We ran PBEsol on the (0 1 0) Al₅Ge surface [No. 65] and found that its WF is 4.34 eV.
When the (211) surface of Pd4CdSi2 [P42/mnm] is calculated with r2SCAN, the WF is 4.71 eV.
We ran r2SCAN on the (101̄0) TiRhZn surface [No. 164] and found that its WF is 4.49 eV.
We ran r2SCAN on the (131) surface of Y3SnSe2 [C2/m] and found that its WF is 3.22 eV.
When the (310) surface of Hf4ZrC4 [I4/m] is calculated with r2SCAN, the WF is 3.45 eV.
When the (1 1 1) Ni₅B₂ surface [No. 15] (ISPIN = 1) is calculated with RPBE, the WF is 4.38 eV.
When the (010) surface of Ni8Si2P [C2/m] (no spin) is calculated with r2SCAN, the WF is 4.94 eV.
When the (1 0 3) La₃BiO₂ surface [No. 139] is calculated with r²SCAN+rVV10, the WF is 2.73 eV.
When the (112) surface of Ti6Ga2N [P4/mmm] is calculated with r2SCAN, the WF is 4.37 eV.
When the (021) surface of La2Pd4Ga3 [Cmce] is calculated with r2SCAN, the WF is 3.11 eV.
We ran r2SCAN on the (0 1 0) La₃AgSn₃ surface [No. 63] and found that its WF is 2.93 eV.
When the (11-22) surface of omega-Zr [P6/mmm] is calculated with r2SCAN, the WF is 3.66 eV. Experimentally, Zr (P63/mmc) has a work function of 4.05 eV (photoelectric measurement).
We ran r2SCAN on the (1 2 0) Zr₄NbTe₄ surface [No. 87] and found that its WF is 3.49 eV.
When the (1 0 1) Sr₇Bi₃O₂ surface [No. 139] is calculated with r2SCAN, the WF is 2.71 eV.
When the (100) surface of CaIrSi2 [Cmcm] is calculated with r2SCAN, the WF is 3.99 eV.
We ran PBEsol on the (211) surface of Ta3Ga2N [P4132] and found that its WF is 3.90 eV.
When the (1 0 5) NbBe₄ surface [No. 139] is calculated with r2SCAN, the WF is 4.04 eV.
When the (1 1 2) UAl₂Ge surface [No. 123] is calculated with r2SCAN, the WF is 3.55 eV.
We ran r2SCAN on the (201) surface of CaAu3Sn2 [C2/m] and found that its WF is 4.30 eV.
When the (0 0 1) BaAl₂Ge₂ surface [No. 139] is calculated with r2SCAN, the WF is 1.43 eV.
When the (0 0 1) Ca₂Ir₂Zn surface [No. 71] is calculated with r2SCAN, the WF is 1.90 eV.
When the (211) surface of La2Pt2O7 [Fd-3m] is calculated with r2SCAN, the WF is 4.74 eV.
When the (1 0 0) Hf₂Zn surface [No. 139] is calculated with r2SCAN, the WF is 3.66 eV.
When the (0 0 1) Nb₂Se surface [No. 129] is calculated with r²SCAN+D4, the WF is 4.02 eV.